## Nb4W5Mo [P4/mmm, tetragonal]
DFT (r2SCAN) results
unit-cell edge length a: 3.213 Å
unit cell dimension c: 16.11 Å
mass density: 13.85 g/cc
mean distance to the closest neighbouring atom: 2.776 Å

## InGaN2 [R-3m, rhombohedral]
DFT (r2SCAN) results
unit-cell edge length a: 3.143 Å
unit cell dimension c: 15.48 Å
mass density: 7.997 g/cc
mean distance to the closest neighbouring atom: 2.194 Å

## Ir3Fe3Pd [Cmcm], at 9 GPa
DFT (r2SCAN) results
unit-cell edge length a: 3.816 Å
unit-cell parameter b: 24.98 Å
unit cell dimension c: 3.843 Å
mass density: 15.42 g/cc
mean distance to the closest neighbouring atom: 2.550 Å
minimum distance from Pd to its nearest neighbors: 2.551 Å

## RbNa5As2 [Immm, orthorhombic], (010)-plane biaxial strain: +0.5%
hybrid DFT (HSE06) results
unit-cell edge length a: 5.014 Å
unit-cell parameter b: 8.931 Å
unit cell dimension c: 11.54 Å
mass density: 2.251 g/cc
mean distance to the closest neighbouring atom: 3.022 Å
minimum distance from Rb to its nearest neighbors: 3.818 Å

## B-Ta2O5 [C2/c], +2.25% uniaxial strain along [100]
hybrid DFT (HSE06) results
unit-cell edge length a: 13.11 Å
unit-cell parameter b: 4.843 Å
unit cell dimension c: 5.510 Å
mass density: 8.645 g/cc
mean distance to the closest neighbouring atom: 1.899 Å
minimum distance from Ta to its nearest neighbors: 1.842 Å
experiment: Ta2O5 (C2/c): a = 12.785, b = 4.854, c = 5.528 Å (X-ray powder diffraction, on the paper's own axes); unstrained Ta2O5 (phase not stated): density 8.2 g/cm³ (given as specific gravity)

## Pd2AuIn4 [C2/m, monoclinic]
DFT (PBEsol) results
unit-cell edge length a: 7.271 Å
unit-cell parameter b: 4.278 Å
unit cell dimension c: 9.818 Å
mass density: 9.755 g/cc
mean distance to the closest neighbouring atom: 2.725 Å
conventional unit cell angle β: 104.3 deg

## C7H5Br2NO2 [P-1, triclinic], under uniaxial strain of +2% in the [010] direction
r²SCAN+D3(BJ) results
unit-cell edge length a: 4.233 Å
unit-cell parameter b: 8.847 Å
unit cell dimension c: 11.74 Å
mass density: 2.371 g/cc
mean distance to the closest neighbouring atom: 1.238 Å
minimum distance from Br to its nearest neighbors: 1.893 Å
experiment: C7H5Br2NO2 (P-1): a = 4.259, b = 8.674, c = 12.083 Å (single crystal, 293 K, single-crystal X-ray diffraction, on the paper's own axes)

## Hf5VC6 [C2/m, monoclinic]
DFT (r2SCAN) results
unit-cell edge length a: 5.586 Å
unit-cell parameter b: 9.679 Å
unit cell dimension c: 5.587 Å
mass density: 11.84 g/cc
mean distance to the closest neighbouring atom: 2.247 Å
conventional unit cell angle β: 109.5 deg

## Ge2SnCl7F [Cm, monoclinic]
r²SCAN+rVV10 results
unit-cell edge length a: 11.12 Å
unit-cell parameter b: 8.731 Å
unit cell dimension c: 6.050 Å
mass density: 3.179 g/cc
mean distance to the closest neighbouring atom: 2.292 Å
conventional unit cell angle β: 109.1 deg

## C4H4GaI3N2 [P-1, triclinic], (001)-plane biaxial strain: +1.6%
r²SCAN+D3(BJ) results
unit-cell edge length a: 7.311 Å
unit-cell parameter b: 9.514 Å
unit cell dimension c: 9.385 Å
mass density: 3.164 g/cc
mean distance to the closest neighbouring atom: 1.496 Å
minimum distance from H to its nearest neighbors: 1.082 Å
experiment: C4H4GaI3N2 (P-1): a = 7.149, b = 9.399, c = 9.517 Å (single crystal, 123 K, single-crystal X-ray diffraction, on the paper's own axes)

## BaSrZr2O6 [Amm2, orthorhombic], (100)-plane biaxial strain: -2%
DFT (PBEsol) results
unit-cell edge length a: 8.393 Å
unit-cell parameter b: 5.760 Å
unit cell dimension c: 5.776 Å
mass density: 5.987 g/cc
mean distance to the closest neighbouring atom: 2.219 Å
minimum distance from Ba to its nearest neighbors: 2.880 Å

## caesium lead iodide [Cmcm, orthorhombic], (001)-plane biaxial strain: -0.8%
DFT (r2SCAN) results
unit-cell edge length a: 4.744 Å
unit-cell parameter b: 15.72 Å
unit cell dimension c: 12.48 Å
mass density: 5.146 g/cc
mean distance to the closest neighbouring atom: 3.372 Å
minimum distance from Cs to its nearest neighbors: 3.886 Å

## Sr3Mg2Ag2Bi4 [P-3m1], -2.4% biaxial strain in the (0001) plane
DFT (r2SCAN) results
unit-cell edge length a: 4.753 Å
unit cell dimension c: 16.98 Å
mass density: 6.816 g/cc
mean distance to the closest neighbouring atom: 3.000 Å
minimum distance from Bi to its nearest neighbors: 2.745 Å
largest Bi–ligand distance in the first coordination shell: 2.968 Å

## Co5Pd4Ni [P3m1, trigonal]
DFT (PBEsol) results
unit-cell edge length a: 2.614 Å
unit cell dimension c: 20.78 Å
mass density: 10.52 g/cc
mean distance to the closest neighbouring atom: 2.504 Å
minimum distance from Ni to its nearest neighbors: 2.428 Å
largest Ni–ligand distance in the first coordination shell: 2.614 Å

## Zn4S3Te [R3m, rhombohedral], under 2 GPa pressure
hybrid DFT (HSE06) results
unit-cell edge length a: 3.928 Å
unit cell dimension c: 38.58 Å
mass density: 4.690 g/cc
mean distance to the closest neighbouring atom: 2.359 Å
minimum distance from S to its nearest neighbors: 2.309 Å
largest S–ligand distance in the first coordination shell: 2.376 Å

## Y4C3 [R-3m, rhombohedral], under 4 GPa pressure
DFT (r2SCAN) results
unit-cell edge length a: 3.571 Å
unit cell dimension c: 35.55 Å
mass density: 4.971 g/cc
mean distance to the closest neighbouring atom: 2.419 Å
mean C-site bond distance (CN = 6): 2.500 Å

## Pt3AgCu4 [Pmm2, orthorhombic], under uniaxial strain of -1% in the [010] direction
DFT (r2SCAN) results
unit-cell edge length a: 2.726 Å
unit-cell parameter b: 7.461 Å
unit cell dimension c: 5.405 Å
mass density: 14.31 g/cc
mean distance to the closest neighbouring atom: 2.581 Å
minimum distance from Cu to its nearest neighbors: 2.560 Å

## K2AlF6 [P-3m1, trigonal], under 15 GPa pressure
DFT (r2SCAN) results
unit-cell edge length a: 5.266 Å
unit cell dimension c: 4.095 Å
mass density: 3.700 g/cc
mean distance to the closest neighbouring atom: 1.937 Å
minimum distance from F to its nearest neighbors: 1.769 Å
largest F–ligand distance in the first coordination shell: 1.769 Å

## FeIn [P6/mmm, hexagonal], parallel magnetic moments
DFT (PBEsol) results
unit-cell edge length a: 5.203 Å
unit cell dimension c: 4.465 Å
mass density: 8.122 g/cc
mean distance to the closest neighbouring atom: 2.631 Å

## Ga2AlB2As5 [Cm], -1% biaxial strain in the (010) plane
DFT (r2SCAN) results
unit-cell edge length a: 19.56 Å
unit-cell parameter b: 3.757 Å
unit cell dimension c: 5.246 Å
mass density: 5.029 g/cc
mean distance to the closest neighbouring atom: 2.205 Å
minimum distance from B to its nearest neighbors: 2.079 Å

## C18H10Te4 [P-1, triclinic], under 1.5 GPa pressure
r²SCAN+D3(BJ) results
unit-cell edge length a: 6.713 Å
unit cell dimension c: 8.444 Å
mass density: 3.235 g/cc
mean distance to the closest neighbouring atom: 1.284 Å
minimum distance from H to its nearest neighbors: 1.079 Å
largest H–ligand distance in the first coordination shell: 1.089 Å

## AgCu2In5 [Cm, monoclinic], (001)-plane biaxial strain: -0.8%
DFT (r2SCAN) results
unit-cell edge length a: 9.320 Å
unit-cell parameter b: 3.137 Å
unit cell dimension c: 11.49 Å
mass density: 8.170 g/cc
mean distance to the closest neighbouring atom: 2.799 Å
minimum distance from Ag to its nearest neighbors: 2.797 Å

## SnGeSe2 [Pmn21, orthorhombic], under uniaxial strain of -0.5% in the [100] direction
r²SCAN+rVV10 results
unit-cell edge length a: 3.944 Å
unit-cell parameter b: 11.23 Å
unit cell dimension c: 4.595 Å
mass density: 5.702 g/cc
mean distance to the closest neighbouring atom: 2.651 Å
minimum distance from Sn to its nearest neighbors: 2.745 Å

## Li3Ag2Cu [Amm2, orthorhombic], (001)-plane biaxial strain: -3%
DFT (r2SCAN) results
unit-cell edge length a: 4.321 Å
unit-cell parameter b: 2.737 Å
unit cell dimension c: 14.97 Å
mass density: 5.628 g/cc
mean distance to the closest neighbouring atom: 2.668 Å
minimum distance from Ag to its nearest neighbors: 2.649 Å